Computed values

Crystal	Symmetry	System	Theory	Remark	Result	measured
Sc2InN3	I4/mmm	-	HSE	-	calculated maximum gap around the Fermi energy 1.634 eV; calculated energy of the lowest unoccupied state relative to the highest occupied state 1.634 eV	-
Rb2Pd3Se4	Fddd	iron on the palladium site (site 2 of 2), 1 out of 12	B3LYP	doubtful: the cell, or its vacuum, may be too small for this result	calculated maximum gap around the Fermi energy 2.169 eV; calculated energy of the lowest unoccupied state relative to the highest occupied state 2.169 eV	-
Sc5InN6	P2/m	neutral indium-on-scandium antisite (site 2 of 3), cell size N_atoms = 24	GGA-PBEsol	-	calculated maximum gap around the Fermi energy 0.935 eV; calculated energy of the lowest unoccupied state relative to the highest occupied state 0.935 eV	-
B1 MgTe	-	neutral tellurium-site vacancy, cell size N_atoms = 54	r²SCAN+D3(BJ)-ATM	-	calculated maximum gap around the Fermi energy 0.980 eV; calculated energy of the lowest unoccupied state relative to the highest occupied state 0.288 eV	undoped MgTe (phase not stated): band gap 3.49 eV
La2PbS4	I-42d	-	HSE06@PBE	-	calculated maximum gap around the Fermi energy 3.579 eV; calculated energy of the lowest unoccupied state relative to the highest occupied state 3.579 eV	-
BaSrTi2O6	Amm2	-	PW91	-	calculated maximum gap around the Fermi energy 1.801 eV; calculated energy of the lowest unoccupied state relative to the highest occupied state 1.801 eV	Ba0.5Sr0.5TiO3 (alloy, Pm-3m): optical gap 3.96 eV (film)
cubic BaZrO3	-	-	GGA-PBEsol	-	calculated maximum gap around the Fermi energy 3.132 eV; calculated energy of the lowest unoccupied state relative to the highest occupied state 3.132 eV	band gap 5.3 eV (cubic perovskite)
WMo3S4Se4	P3m1	neutral selenium-site vacancy (site 3 of 4), cell size N_atoms = 36	HSE06@PBE	-	calculated maximum gap around the Fermi energy 0.981 eV; calculated energy of the lowest unoccupied state relative to the highest occupied state 0.981 eV	-
Ca2SeTe	R3m	-	PBEsol+D3(BJ)	-	calculated maximum gap around the Fermi energy 2.467 eV; calculated energy of the lowest unoccupied state relative to the highest occupied state 2.467 eV	-
ilmenite-type NiTiO3	-	-	GGA-PBE	doubtful	calculated maximum gap around the Fermi energy 1.049 eV; calculated energy of the lowest unoccupied state relative to the highest occupied state 1.049 eV	-
vacancy-ordered double perovskite Cs2SnCl6	-	neutral cesium-site vacancy, cell size N_atoms = 36	HSEsol	-	calculated maximum gap around the Fermi energy 3.641 eV; calculated energy of the lowest unoccupied state relative to the highest occupied state 0.021 eV; highest spin moment of any atom 0.037 Bohr magnetons	undoped Cs2SnCl6 (Fm-3m): optical gap 4.89 eV (powder, diffuse reflectance)
Ga5Al2PAs6	Cm	tin on the aluminum site (site 2 of 2), 1 out of 6	GGA-PBEsol	-	calculated maximum gap around the Fermi energy 0.444 eV; calculated energy of the lowest unoccupied state relative to the highest occupied state 0.000 eV	-
In3GaAl2P6	P3m1	neutral indium-site vacancy (site 1 of 3), cell size N_atoms = 36	r²SCAN	doubtful	calculated maximum gap around the Fermi energy 0.692 eV	-
SnGeO2	P4/nmm	neutral Sn vacancy, 32-atom cell	B3LYP	-	calculated maximum gap around the Fermi energy 1.993 eV; calculated energy of the lowest unoccupied state relative to the highest occupied state 0.373 eV	-
Mg3NH3	Pm-3m	cadmium on the magnesium site, 1 out of 12	GGA-PBE	-	calculated maximum gap around the Fermi energy 2.356 eV; calculated energy of the lowest unoccupied state relative to the highest occupied state 2.356 eV	-
Ba2TiSnO6	Amm2	neutral oxygen-site vacancy (next to 1 Ti), cell size N_atoms = 30	GGA-PBE	doubtful: the moment doesn't fit the electron count, so bands are partly filled on this k-mesh	calculated maximum gap around the Fermi energy 1.825 eV; calculated energy of the lowest unoccupied state relative to the highest occupied state 0.000 eV	-